Simulation summary

compound	space group	system	expt.	functional	result
2H-TaTe2	-	-	TaTe2 (C2/m): volume 26.32 Å³/atom (diffraction)	r²SCAN+rVV10	mean atomic volume 28 Å³/atom
tetragonal YNb2Si2C	P4/mmm, #123	-	-	r²SCAN+rVV10	formation energy per atom -0.6 eV/atom
cubic RbBF4	F-43m, #216	-	RbBF4 (Pnma): refractive index 1.333 (at 589 nm)	r²SCAN, of the electrons alone, at long wavelengths	n_max − n_min 0.000; refractive index 1.335
tetragonal ZnNi4O5	I4/m, #87	-	-	DFT (r2SCAN)	magnetic moment 0.0 μB per atom
tetragonal Rb2UHfO6	P4/mmm, #123	-	-	DFT (r2SCAN)	density 7.58 g cm⁻³; signed distance to the hull of all other phases (positive above) 50 meV per atom; E_coh 6.12 eV/atom
hexagonal NaAgCo2O4	P-6m2, #187	-	-	r²SCAN+U	calculated minimum vertical gap between the valence and conduction bands 2.54 eV
AuAlGeSe4	I-4	-	-	DFT (r2SCAN)	magnetic moment 0.0 μB per atom
rhombohedral KScSe2	R-3m, #166	-	-	DFT (r2SCAN)	mean atomic volume 26 Å³/atom
Cd3O2Cl2	P21/c	start: r²SCAN	-	G0W0 from r²SCAN	lowest direct QP gap from one-shot GW starting from r2SCAN 3.19 eV; smallest vertical gap minus band gap by single-shot GW on r2SCAN orbitals 0.20 eV
orthorhombic KLuF4	Pmma, #51	-	KLuF4 (phase not stated): density 5.2 g/cm³	DFT (r2SCAN)	density 4.75 g cm⁻³; signed distance to the hull of all other phases (positive above) 55 meV per atom; E_coh 5.37 eV/atom
orthorhombic Rb2PtAs2	Cmcm, #63	-	-	r²SCAN+rVV10	relative coherence contribution to the lattice thermal conductivity at 300 K (dispersion-corrected r2SCAN) 15 %; mean relative phonon linewidth at 300 K (dispersion-corrected r2SCAN) 6.2 %; phonon mean-free-path at a normalised accumulated thermal conductivity of 0.5 at 300 K (Peierls–Boltzmann equation, r²SCAN) 11.1 nm; isotopically pure average lattice thermal conductivity at 300 K (r2SCAN, BTE) 0.61 W/m-K; 4-phonon to total scattering rate ratio for heat-carrying modes (phonon BTE, r2SCAN, 300 K) 15 %; maximum directional lattice thermal conductivity at 300 K from the Boltzmann transport equation with r2SCAN 0.78 W/m-K
rhombohedral K4HgSb2	R-3m, #166	-	-	hybrid DFT (HSE06)	calculated minimum vertical gap between the valence and conduction bands 1.55 eV
monoclinic PdAsP	Cc, #9	-	-	r²SCAN+rVV10	formation energy per atom -0.4 eV/atom
KNaB10C2	P4/nmm	-	-	DFT (r2SCAN)	electronic part of the relative permittivity (εel) 5.63; lowest zone-center optical phonon frequency 135 1/cm; maximum zone-center phonon frequency with LO-TO splitting 1324 1/cm
tetragonal Zr5Ir3N	P4/mmm, #123	-	-	DFT (r2SCAN)	density 11.24 g cm⁻³; signed distance to the hull of all other phases (positive above) 120 meV per atom; E_coh 7.10 eV/atom; D(EF) 0.56 per eV per atom
rhombohedral SrBi2S4	R-3m, #166	-	-	r²SCAN+rVV10	magnetic moment 0.0 μB per atom